Simulation summary

Experimentally, SiO2 (phase not stated) has a formation enthalpy of -910.7 kJ/mol (298 K). When β-quartz silicon(IV) oxide is calculated with DFT (PBE) (remark: doubtful: it includes the strain energy of another functional's geometry), the ΔHf is -2.80 eV per atom.
We ran DFT (r2SCAN) on a sheet of LaI2 (+1.6% biaxial strain in its plane) and found that its calculated energy gap is 0.00 eV.
We ran DFT-LDA on hexagonal GeSb4Te7 in P-3m1 and found that its volume is 30.4 Å³/atom.
We ran SevenNet-l3i5 (machine-learned potential) on TeGeO4 in Cmmm and found that its min. optical phonon freq. at Γ (imag. as negative) is 48.24 1/cm.
We ran DFT (PBE) on Sr3HfF10 in Pmmm and found that its ΔHf is -3.75 eV per atom.
We ran DFT (PBEsol) on LaSc2AlO6 in R32 and found that its harmonic mean of the directional hole effective masses is 1.401 m₀.
We ran DFT (PBEsol) on BaSr2Ru3O9 in Cmmm and found that its average DOS within approximately ±0.4 eV of the Fermi level is 0.624 states/eV per atom, its spin polarization near EF is 0.46 % and its largest single-site spin moment (m_max) is 1.153 μ_B.
As measured, PbTiO3 (P4mm) has a volume of 12.67 Å³/atom (158 K, diffraction). We ran DFT (PBE) on cubic PbTiO3 in Pm-3m (started as Pmmm) and found that its volume is 12.5 Å³/atom.
When ScYAlN3 in I4mm is calculated with DFT (PBEsol), the calculated lowest direct bandgap is 0.513 eV.
When a 2D sheet of In6Se5S (-2% uniaxial strain along the shortest lattice vector) is calculated with r2SCAN+D3(BJ), the strain energy is 2.463 meV/atom and the uniaxial stress (tension positive) is -1.166 N/m.
We ran PET-OMat-S (machine-learned potential) on Ba2MnMoSe6 in I4/m (remark: not the ground state) and found that its ΔHf is -0.95 eV per atom.
We ran RPBE on Li2TaSbO6 in R3 ((11-20) biaxial strain, ε = -1.2%) (remark: doubtful) and found that its harmonic mean of the directional hole effective masses is 2.063 m₀.
We ran PBE+U on α-MnSe in Fm-3m (remark: not the ground state) and found that its largest single-site spin moment (m_max) is 4.441 μ_B.
We ran HSE06@PBE on WMo3S8 in P-6m2 and found that its calculated energy gap is 1.38 eV.
We ran DFT-LDA on Ag2V3S6Te in P-62m and found that its average DOS within approximately ±0.4 eV of the Fermi level is 0.426 states/eV per atom.
When LiInO2 in P63/mmc is calculated with DFT-LDA, the volume is 13.1 Å³/atom.
We ran GFN1-xTB (tight binding) on Si2GeSn in R3m ((10-10) biaxial strain, ε = -1.5%) and found that its volume is 24.1 Å³/atom.
Experiment gives CuGaS2 (chalcopyrite, I-42d) a bulk modulus of 94 GPa. When CuGaS2 (copper thiogallate) in P3m1 is calculated with SevenNet-l3i5 (machine-learned potential), the compression modulus is 69 GPa.
When TiS2 (titanium disulphide) in P-3m1 is calculated with PBE+D3(BJ), the average DOS within approximately ±0.2 eV of the Fermi level is 0.176 states/eV per atom, the mean Fermi speed is 3.339 10⁵ m/s, the product of resistivity and electron mean free path, averaged over directions is 65.72 10⁻¹⁶ Ω m², the product of resistivity and electron mean free path in the ab plane is 65.40 10⁻¹⁶ Ω m² and the ρλ along the c-axis is 66.39 10⁻¹⁶ Ω m².
We ran GW (G0W0 from PBEsol) on CuPt-ordered GaAlAs2 and found that its calculated lowest direct bandgap is 1.197 eV.
When GaC6 in P6/mmm is calculated with DFT-LDA (remark: doubtful: it includes the strain energy of another functional's geometry), the ΔHf is 0.40 eV per atom.
We ran PET-OMat-S (machine-learned potential) on CrPd3Co2O6 in C2/m ((001) biaxial strain, ε = +0.75%) and found that its volume is 11.1 Å³/atom.
When Bi2CoNiO6 in P4mm (under uniaxial strain of +2% in the [001] direction) is calculated with rev-vdW-DF2, the net magnetization is 0.14 μ_B/atom.
We ran DFT (PBEsol) on wurtzite magnesium telluride ((0001) biaxial strain, ε = -1.2%) and found that its min. optical phonon freq. at Γ (imag. as negative) is 34.94 1/cm, its mean high-frequency relative permittivity is 5.585, its direction-averaged n(0) is 2.363 and its optical anisotropy Δn (ne − no) is 0.028.